At the LDA level, HgMg₂S₃ (space group P3m1, #156) shows a cell volume per atom of 22.8 Å^3/atom. At the GGA-PBEsol level, wurtzite AlN (space group P63mc) (+1.5% biaxial strain in the (0001) plane) shows a cell volume per atom of 10.7 Å^3/atom. As measured, unstrained AlN (P63mc) has a volume of 10.43 Å³/atom (diffraction). At the LDA level, B2AsSb (space group P-4m2) (-0.75% biaxial strain in the (001) plane) shows a cell volume per atom of 15.1 Å^3/atom. At the PET-OMAD-S (machine-learned potential) level, HfN₃Zr₂ (space group I4/mmm, #139) shows a cell volume per atom of 11.6 Å^3/atom. According to GGA-PBE, TaNb2CN2 (space group P-6m2) has a cell volume per atom of 11.1 Å^3/atom. At the MACE-MPA-0 (machine-learned potential) level, B2 AuLu shows a cell volume per atom of 22.0 Å^3/atom. Experimentally, it has a volume of 21.35 Å³/atom (diffraction). At the rigid-ion Morse (force field) level, ZnO (space group F-43m) (at 3 GPa) shows a cell volume per atom of 11.4 Å^3/atom. In the lab, ZnO (P63mc) at ambient pressure shows a volume of 11.80 Å³/atom (diffraction). At the PET-OMat-S (machine-learned potential) level, zincblende BP (space group F4̄3m, #216) (biaxial ε∥ = +1.5%, (001) plane) shows a cell volume per atom of 12.0 Å^3/atom. When unstrained BP (F-43m) is measured, the volume is 11.68 Å³/atom (diffraction). At the GGA-PBEsol level, Al₂RhTi (space group P4/mmm, #123) shows a cell volume per atom of 14.6 Å^3/atom. At the GGA-PBEsol level, hexagonal close-packed La shows a cell volume per atom of 34.5 Å^3/atom. Experiment gives La (Fm-3m) a volume of 37.03 Å³/atom (diffraction). At the GGA-PBEsol level, rutile GeO2 (space group P42/mnm) (-2.4% biaxial strain in the (001) plane) shows a cell volume per atom of 9.1 Å^3/atom. Experiment gives unstrained GeO2 (P42/mnm) a volume of 9.22 Å³/atom (diffraction). According to AM05, AuCuSc₂ (space group P4/mmm, #123) has a cell volume per atom of 17.7 Å^3/atom.